[DFT (PBEsol)] Rb2TlInO4 (space group P2/m), +2% biaxial strain in the (010) plane, other dimensions held (remark: doubtful): ε∞ (isotropic average) = 4.730, orientationally averaged refractive index in the long-wavelength limit = 2.175
[r2SCAN meta-GGA] CsScHgBr6 (space group P312), at 1 GPa: atomic volume = 36.9 Å^3/atom
[MACE-MPA-0 (machine-learned potential)] Fe3PdC (space group Pm-3m, No. 221): frequency of the lowest Γ-point optical mode (negative values denote imaginary frequencies) = 129.7 1/cm
[GW (G0W0@r2SCAN)] Cu2CdGeSe3Te (space group Cm), +1% uniaxial strain along [010]: calculated minimum direct energy gap = 0.281 eV
[DFT (PBEsol)] chalcopyrite CuInS2, (100)-plane biaxial strain: -2% (remark: without LO-TO splitting): top zone-centre optical mode = 325 1/cm; vs measured: unstrained CuInS2 (I-42d): highest zone-centre phonon 328 cm⁻¹ (infrared spectroscopy)
[PET-OMAD-S (machine-learned potential)] Ba3STe2 (space group P-3m1): atomic volume = 38.2 Å^3/atom
[r2SCAN meta-GGA] SrPd2GaP (space group I4mm): D_calc = 7.077 g/cm^3, mean distance to the closest neighbouring atom = 2.631 angstrom, lattice parameter along the a axis = 4.335 angstrom, unit-cell parameter c = 10.02 angstrom, average nearest-neighbor distance at the 5-coordinate Ga site = 2.533 angstrom
[DFT (PBEsol)] Na3Sr3P2Sb (space group P-62m, No. 189): calculated minimum direct energy gap = 0.872 eV
[PET-OMAD-S (machine-learned potential)] In3P2As (space group Imm2, No. 44): G_Hill = 29.38 GPa, Young's modulus (Voigt–Reuss–Hill average) = 75.96 GPa, ν (Hill average) = 0.293, calculated Vickers hardness (empirical relation) = 4.437 GPa, aggregate compressional wave velocity VP = 4.448 km/s, polycrystalline transverse sound velocity = 2.409 km/s
[DFT (PBEsol)] Pb3SnSe4 (space group R-3m, No. 166) (remark: without LO-TO splitting): top zone-centre optical mode = 156 1/cm
[DFT-LDA] In2Ga2S3Se (space group P3m1, No. 156): bulk modulus K = 34 GPa
[r2SCAN meta-GGA] D03 Fe3Al, (001) in-plane biaxial strain of +2%, no out-of-plane cell relaxation: N(E) within ~0.2 eV of EF = 0.818 states/eV per atom, mean carrier speed at the Fermi energy = 3.379 10⁵ m/s, spin polarization ratio near the Fermi energy = -59.80 %, highest spin magnetic moment among all atomic sites = 2.734 μB, strain energy Es = 5.726 meV atom⁻¹, avg. in-plane stress (+ = tension) = 4.313 GPa; vs measured: unstrained Fe3Al (Fm-3m): ordered moment 2.2 μB (for Fe, Fe site with eight Fe neighbours)